Calculated properties

We ran PET-OMat-S (machine-learned potential) on double perovskite Ba2YbTaO6 and found that its volume is 15 Å³/atom. In experiments on Ba2YbTaO6 (Fm-3m), the volume is 14.77 Å³/atom (diffraction).

We ran r2SCAN+rVV10 on TiRuPtAl (I-4m2, No. 119) and found that its volume is 14 Å³/atom.

When VRhPd6 (P4/mmm, No. 123) is calculated with r2SCAN, the density of states within about 0.4 eV of the Fermi level is 1.221 states/eV per atom, the shear modulus (Hill average) is 75.53 GPa, the Young's modulus (Hill average) is 200.1 GPa, the elastic constant C11 is 321.8 GPa, the elastic constant C12 is 92.90 GPa and the elastic constant C13 is 159.8 GPa.

When InAl3AsSb3 (Pmm2) (on the lattice of InAl3PSb3) is calculated with PBEsol, the bulk modulus is 62 GPa.

We ran HSE06 on Ba2Sr2Se3Te (Pmmm, No. 47) (-2% biaxial strain in the (001) plane) and found that its longest distance from Ba to its first shell of neighbours is 3.380 Å and its strain normal to the (001) plane is 1.424 %.

We ran r2SCAN+D3(BJ) on C18H12Br4 (P-1, No. 2) (at 6 GPa) (remark: without LO-TO splitting) and found that its top optical phonon is 3257 cm-1.

When Ca2Bi2O7 (C2/m, No. 12) is calculated with PBEsol, the volume is 17 Å³/atom.

When LN-type zinc metastannate is calculated with PBEsol, the lattice constant a is 5.286 Å, the lattice constant c is 14.03 Å, the density is 6.812 g/cm³ and the mean distance to the nearest neighbour is 2.009 Å. Measurements on it find a = 5.262, c = 14.003 Å (powder).

We ran PBEsol on CuTaF6 (P4_2/mcm, No. 132) and found that its shear modulus (Hill average) is 7.86 GPa, its Young's modulus (Hill average) is 22.39 GPa, its elastic constant C11 is 82.24 GPa, its elastic constant C12 is 38.17 GPa and its elastic constant C13 is 35.83 GPa.

When MgCd2Zn2O5 (P1) (-2% biaxial strain in the (001) plane) is calculated with SevenNet-0 (machine-learned potential), the energy relative to the unstrained cell is 3.159 meV/atom and the mean in-plane stress, positive in tension is -1.820 GPa.

We ran PBEsol on Al4Bi3Sb (I4mm, No. 107) (remark: without LO-TO splitting) and found that its top optical phonon is 308 cm-1.

When C16H4F6P2Se2 (P-1, No. 2) is calculated with LDA, the mean electron mass is 4.26 m_e.

We ran LAK on Ba2SrUO6 (Fm-3m, No. 225) (remark: doubtful) and found that its hole mass (harmonic mean over directions) is 1.501 m_e.

We ran LDA on Fe3SnCd2 (P4/mmm, No. 123) (on the lattice of Fe3GaCd2) (remark: doubtful: it relaxed to a cell whose proportions differ from the given one's by over 8%) and found that its theoretical band gap is 0.0 eV.

We ran PBEsol on K2CaH4 (I4/mmm, No. 139) (remark: doubtful) and found that its hole mass (harmonic mean over directions) is 2.331 m_e.

When Ni4CuAl3 (P4/mmm, No. 123) (on the lattice of Ni4AuAl3) is calculated with BLYP, the density of states within about 0.2 eV of the Fermi level is 0.559 states/eV per atom.

When PtNi2CuAl4 (P4mm, No. 99) is calculated with HSE06, the bulk modulus is 160 GPa.

When CoRhNiAg (Cmm2, No. 35) is calculated with r2SCAN, the density of states within about 0.2 eV of the Fermi level is 0.958 states/eV per atom, the mean Fermi velocity is 3.328 10⁵ m/s, the spin polarisation near the Fermi level is -63.99 % and the largest spin moment on one atom is 2.027 μB.

When NaLiSn2Cl6 (R3, No. 146) is calculated with LDA, the mean electron mass is 1.18 m_e.

We ran BLYP on CaCu6Si2 (P4/mmm) (remark: doubtful: it includes the strain energy of another functional's geometry) and found that its energy of formation is -0.1 eV/atom.

We ran SevenNet-0 (machine-learned potential) on Ge2Sn2STe3 (P4/mmm, No. 123) and found that its energy of formation is -0.2 eV/atom.

We ran rev-vdW-DF2 on Ti4ZrSe10 (P-3m1, No. 164) and found that its density of states within about 0.4 eV of the Fermi level is 0.380 states/eV per atom.

When La3CuO6 (P2/m) is calculated with vdW-DF2, the energy of formation is -3.2 eV/atom.

When Y4SnPTe2 (Imma, No. 74) (C2/m order with 46% unlike pairs) is calculated with LDA (remark: doubtful: it includes the strain energy of another functional's geometry), the energy relative to the P2/m order with 46% unlike pairs is 0.322 meV/atom.